Computed values

LiNbO3-type FeInO3 | r²SCAN | largest atomic moment: 3.79 μB | magnetisation: 0.00 T | lead of parallel spins over the best other order: -223 meV per magnetic atom
TiNb3N4 [Pm-3m] | r²SCAN | bulk modulus: 318 GPa
BiZn2VO6 [P-1] | HSE | calculated least direct gap: 4.07 eV; vs experimental value: band gap = 2.4 eV (powder, diffuse reflectance)
Sc5Re2C7 [Cmmm] | the Boltzmann equation for a metal (r2SCAN, scaled by Ziman's formula, with PBEsol's spin-orbit correction) | phonon-limited resistivity at 77 K by Ziman's formula in r2SCAN, with any correction for spin-orbit coupling: 2.07 μΩ cm
A15 Nb3Au | r²SCAN | bulk modulus: 192 GPa
Sc3VO [P4/mmm] | r²SCAN | ratio of the second-greatest to the greatest of the three principal plasma energies: 1 | share of sunlight that a flat surface absorbs: 53 % | transmittance of daylight through a film 10 nm thick: 31 % | plasmonic quality −ε1/ε2 at 633 nm: 0.00 | reflectance at 633 nm: 47 % | contrast of the reflectance between polarisations at 633 nm: 5 points
CaCuV2O7 [P2_1/c] | r2SCAN+U | density: 3.59 g/cm³ | energy above competing phases: 29 meV/atom
Ag2Zn2Mo3O12 [P1] | HSE | volume: 14.7 Å³ per atom